DFT results

At the PET-MAD-S 1.6 (machine-learned potential) level, ZrNbSi2O8 (Amm2) (under 1.5 GPa pressure) shows a volume per atom of 10.9 Å³ per atom.

At the revPBE level, trigonal barium disilicide (P-3m1) shows a volume per atom of 26.3 Å³ per atom. When it is measured, the volume is 25.20 Å³/atom (diffraction).

At the PET-OMat-S (machine-learned potential) level, β-HGaO2 ((001) biaxial strain, ε = -1%) shows a volume per atom of 8.2 Å³ per atom. In the lab, unstrained HGaO2 (Pnma) shows a volume of 8.19 Å³/atom (diffraction).

According to rev-vdW-DF2, RhCo (P-6m2) (+1% biaxial strain in the (0001) plane) has a volume per atom of 12.7 Å³ per atom.